DFT results

RaSbO2I (Cmcm); DFT-HSE06; calculated direct gap Eg^dir 3.47 eV; calculated band gap with SOC 3.40 eV; calculated minimum direct band gap with spin-orbit coupling 3.45 eV
CsCoScF6 (C2/m); DFT-HSE06; calculated direct gap Eg^dir 5.10 eV
Tl3Pu2TiTe6 (C2/m, #12); r2SCAN+rVV10; calculated direct gap Eg^dir 0.26 eV; calculated band gap with SOC 0.00 eV
Ca3PbSe4 (Cmmm, #65); DFT-HSE06; calculated direct gap Eg^dir 2.97 eV; calculated band gap with SOC 2.58 eV; calculated minimum direct band gap with spin-orbit coupling 2.58 eV
La2AgGaSe5 (Cmc2_1, #36); r2SCAN+rVV10; calculated direct gap Eg^dir 1.21 eV
Ho(OH)3 (P6_3/m, #176); DFT-HSE06 (remark: 4f levels left out); calculated direct gap Eg^dir 5.51 eV
SrAlSi5O2N7 (P1, #1); DFT-HSE06; calculated direct gap Eg^dir 5.21 eV; calculated band gap with SOC 4.75 eV
KTiI3 (P1); DFT-HSE06; calculated direct gap Eg^dir 2.24 eV; calculated band gap with SOC 2.22 eV
Ag2TiGeO5 (Cmc21); DFT-HSE06; calculated direct gap Eg^dir 2.47 eV; calculated band gap with SOC 2.43 eV
Cu2CdF8 (I422, #97); DFT-HSE06; calculated direct gap Eg^dir 3.71 eV; calculated band gap with SOC 3.67 eV
MoSeS (P-3m1, #164); DFT-HSE06; calculated direct gap Eg^dir 1.96 eV; calculated band gap with SOC 1.25 eV; vs experiment: MoSeS (P3m1): optical gap = 1.78 eV (film, 1 layer, 0 K, photoluminescence of the neutral exciton)
PbPdIrO6 (P-31c); DFT-r2SCAN; calculated direct gap Eg^dir 0.20 eV; calculated band gap with SOC 0.00 eV
SrVO3 (P-1, #2); DFT-HSE06; calculated direct gap Eg^dir 3.26 eV
Cs2KVF6 (R-3m); DFT-HSE06; calculated direct gap Eg^dir 3.72 eV
RbNaCd2Sb2 (P-3m1, #164); r2SCAN+rVV10; calculated direct gap Eg^dir 0.12 eV; calculated band gap with SOC 0.00 eV
Ra2CmOsO6 (Fm-3m); DFT-HSE06; calculated direct gap Eg^dir 2.54 eV